{"compound": "Li4SrP2", "space_group": "R-3m, no. 166", "system": "temperature: 600, bands: hse06, doping: 20", "method": "Boltzmann transport at a constant relaxation time (r²SCAN's bands fitted to HSE06's, with spin-orbit coupling)", "thermopower at 600 K for hole doping of 10²⁰ cm⁻³ within the constant scattering time approximation [μV/K]": 218, "p-type conductivity mass at 600 K and a doping level of 10²⁰ cm⁻³ [m_e]": 0.70, "p-type N_v*K* at 600 K and a carrier density of 10²⁰ cm⁻³": 2.3, "power factor S²σ at optimal hole doping at 600 K for a relaxation time of 10 fs [μW/(cm K²)]": 22.1, "p-type PF_max (best axis, 600 K, τ = 10 fs) [μW/(cm K²)]": 28.5, "p-type PF_best/PF_worst at 600 K and the optimal doping for the best axis": 3.1}
{"compound": "Sb2Se2S", "space_group": "R-3m, no. 166", "expt.": "Sb2Se2S (alloy, Pnma): band gap 1.25 eV (nanostructure, optical absorption)", "method": "HSE06 hybrid DFT", "calculated bandgap [eV]": 0.31}